Computed values

| formula | space group | case | theory | volume per atom [Å3/atom] | measured |
|---|---|---|---|---|---|
| VCl2 | C2/m, #12 | - | vdW-DF-cx+U | 22.0 | - |
| Pb4STe3 | Pm | - | MACE-MPA-0 (machine-learned potential) | 33.9 | - |
| β-PbLi | - | - | PBE+D3(BJ) | 21.6 | volume 21.84 Å³/atom (diffraction) |
| AlCuAgPt | Pmmm, #47 | +1.6% uniaxial deformation along [010] | DFT (r2SCAN) | 14.4 | - |